With Boltzmann equation in the hybrid HSE06, we obtain for NpTi₂O₆ (space group C2/m) a share of the lattice thermal conductivity that is tunnelling between modes at 300 K by the Boltzmann equation in HSE06 of 7.87 % and a mean width of the phonons, as a share of their frequency, in HSE06 at 300 K of 3.3 %.
Calculations on CaNi₃Cu₂ (space group P6/mmm) with revTPSS yield a formation energy of -0.04 eV/atom.
With r²SCAN, we obtain for ScNbSi (space group P4/nmm) (remark: the magnetic order is undecided) a largest atomic moment of 0.25 μB, a magnetisation of 0.12 T, a size of the spin polarisation at Fermi level of 16 % and a lead of parallel spins over the best other order of 3 meV per magnetic atom.
Calculations on LaAuO₂ (space group P6₃/mmc) with r²SCAN yield a density of 7.88 g/cm³, an energy above competing phases of 60 meV/atom and a cohesive energy of 5.61 eV/atom.
Calculations on the (310) surface of Ga3AlP4 (space group P-43m) with r²SCAN yield a surface energy of 1.17 J/m2.
With r²SCAN, we obtain for Ba₃Y₄O₉ (space group R32) a computed least direct gap of 3.88 eV. Experimentally, Ba3Y4O9 (R3) has a band gap of 5.59 eV (powder, diffuse reflectance).
Calculations on ordered Mg₀.₅Cd₀.₅Te (space group I4̄2d) with HSE yield a computed band gap of 2.38 eV.
With r²SCAN, we obtain for CrFeCo₄Al₂ (space group R3̄m) a shear modulus of 116 GPa and a Young's modulus of 293 GPa.
Calculations on AgZn₂GaSe₄ (space group I4̄2m) with r2SCAN+rVV10 yield a computed band gap of 1.29 eV.
Calculations on TiNb₄Mo₃ (space group Pmmm) with r²SCAN yield a resistivity at 300 K of a square wire 8 nm wide in r2SCAN of 21.1 μΩ cm.
With strained cells' levels (r2SCAN, without spin-orbit coupling), we obtain for germanium disulfide (space group I4̄2d) an electrons' deformation potential of 0.8 eV.
Calculations on rhombohedral germanium selenide (space group R3m) with r2SCAN+rVV10, Reuss's bound at 300 K yield a Reuss bulk modulus at 300 K by r2SCAN of 32.3 GPa. In the lab, GeSe (Pnma) shows a bulk modulus of 37.9 GPa.
With r²SCAN, we obtain for the (101̄4) face of Sc₄HfN₄ (space group R3̄m) a work function of 2.72 eV.
With GGA-PBEsol, we obtain for ScCrMn (space group Amm2) a bulk modulus of 174 GPa.
Calculations on LiMnTiO4 (space group C2/c) with r²SCAN yield a magnetic moment of 0.00 μB/atom.
Calculations on Ba₁₁(CN₂)₂N₆ (space group Pnn2) (temperature: 900, bands: hse06, carriers: holes, doping: 19) with AMSET without the carriers' screening of phonons (r2SCAN's bands fitted to HSE06's, with spin-orbit coupling) yield a mobility of holes at 900 K by AMSET of 0.0 cm²/(V s), a mobility of holes at 900 K by AMSET along the second-best axis of 0.0 cm²/(V s), a share of polar phonons in the pure crystal's scattering of holes at 900 K of 98 %, a rate at which polar phonons scatter holes in the pure crystal at 900 K of 990.4 per ps, a mobility with 10¹⁹ holes per cm³ at 900 K by AMSET of 0.0 cm²/(V s) and a conductivity with 10¹⁹ holes per cm³ at 900 K by AMSET of 1 S/cm.
With r²SCAN, we obtain for CaNi₅ (space group P6/mmm) a bulk modulus of 139 GPa.
Calculations on HfWSi (space group Pnma) with r2SCAN, for the best-conducting or the mean polarisation (remark: above a zero of ε1 at 1.46 eV that is too damped to count) yield an energy of the lowest plasmon for the best-conducting or the mean polarisation of 20.88 eV.
With strained cells' levels (r2SCAN, without spin-orbit coupling), we obtain for ScInSe₂ (space group R3̄m) an electrons' deformation potential of 1.5 eV.
Calculations on Ga2AlN3 (space group Cmc21) with r²SCAN yield a density of 5.22 g/cm³, an energy above competing phases of 1 meV/atom and a cohesive energy of 4.92 eV/atom.
Calculations on LaYBi (space group P4/nmm) with r²SCAN yield a volume of 32.9 Å³/atom.
With r²SCAN, we obtain for Y2Cu2In (space group P4/mbm) a formation energy of -0.43 eV/atom.
Calculations on CaNi₂GeAs (space group I4mm) with r²SCAN yield a volume of 16.2 Å³/atom.
Calculations on the (112) face of Fe₇Ga (space group I4/mmm) with r²SCAN yield a work function of 4.14 eV.
Calculations on HfTeO₅ (space group C2/c) (start: r²SCAN) with GW (G0W0@r2SCAN) yield a computed band gap of 4.73 eV.
Calculations on Ca₂La₂MgTi₃O₁₂ (space group P1) with Boltzmann equation in r2SCAN yield a share of the lattice thermal conductivity that is tunnelling between modes at 300 K by the Boltzmann equation in r2SCAN of 37.81 %, a ratio of the best direction's lattice thermal conductivity to the worst's at 300 K by the Boltzmann equation in r2SCAN of 1.19, a lattice thermal conductivity in its worst direction at 300 K by the Boltzmann equation in r2SCAN of 2.28 W/(m K), a mean width of the phonons, as a share of their frequency, at 300 K by the Boltzmann equation in r2SCAN of 3.98 % and a mean lattice thermal conductivity in r2SCAN at 300 K of 2.45 W/(m K).
Calculations on Ti₂AlSi₃ (space group Amm2) with r2SCAN, from the Fermi surface yield a mean plasma frequency of 3.29 eV.
Calculations on ThPtSn (space group F-43m) with r2SCAN+rVV10 yield a lattice thermal conductivity along a at 300 K by the Boltzmann equation in r2SCAN of 4.46 W/(m K), a lattice thermal conductivity along b at 300 K by the Boltzmann equation in r2SCAN of 4.46 W/(m K), a lattice thermal conductivity along c at 300 K by the Boltzmann equation in r2SCAN of 4.46 W/(m K), a free path beyond which half of the heat is carried at 300 K by the Boltzmann equation in r2SCAN of 19.7 nm, a mean lattice thermal conductivity with one isotope of each element at 300 K by the Boltzmann equation in r2SCAN of 4.54 W/(m K) and a share of the heat-carrying phonons' scattering that is by four-phonon collisions at 300 K by the Boltzmann equation in r2SCAN of 9.0 %.
Calculations on MgGa₂SiN₄ (space group Pmn2₁) with r2SCAN+rVV10 yield a density of 4.71 g/cm³, an energy above competing phases of 6 meV/atom and a cohesive energy of 5.05 eV/atom.
With r²SCAN, we obtain for Hf₂PdAu₃ (space group P4mm) a magnetic moment of 0.00 μB/atom.
Calculations on the (110) surface of B2 ZrCo (space group Pm-3m) with r²SCAN yield a work function of 3.91 eV.
Calculations on ordered AgInTe₀.₅S₁.₅ (space group C2) with r²SCAN yield a density of 5.20 g/cm³, an energy above competing phases of 21 meV/atom and a cohesive energy of 3.22 eV/atom.